First-principles data

Compound  Space group  Case  Theory  Remark  Volume [Å³/atom]  measured
orthorhombic SnSi2O6  C222  -  SevenNet-0 (machine-learned potential)  -  16.6  -
orthorhombic AgGaOS  Pmm2  -  PBEsol  -  16.9  -
Rb  Im-3m  -  r2SCAN  -  94.9  volume 88.37 Å³/atom (77 K, diffraction)
orthorhombic PdNiGe2  Pmn2_1  -  PBE  -  15.4  -
orthorhombic TiSi (titanium monosilicide)  Cmmm  -  LDA  -  13.8  -
GaTaCGe  P3m1  -1% biaxial strain in the (0001) plane  SevenNet-0 (machine-learned potential)  doubtful: it relaxed to a cell whose proportions differ from the given one's by over 8%  16.9  -
TiSiC2  P63mc  +1.5% uniaxial strain along [0001]  PET-OMat-S (machine-learned potential)  -  12.0  -
RuCoSi2  P4/mmm  +3% biaxial strain in the (001) plane  PBEsol  -  11.9  -
B2 MnPd  -  +1.5% biaxial strain in the (001) plane  PBEsol  -  14.1  unstrained MnPd (Pm-3m): volume 15.63 Å³/atom (diffraction)
orthorhombic HfTa4C5 (tetratantalum hafnium pentacarbide)  Immm  -1% uniaxial strain along [001]  r2SCAN  -  11.3  -
Ni3SO6  R3  -  PBE  not the ground state  9.5  -
LaNiGa2  Cmmm  +0.75% biaxial strain in the (001) plane  MACE-MPA-0 (machine-learned potential)  -  20.3  -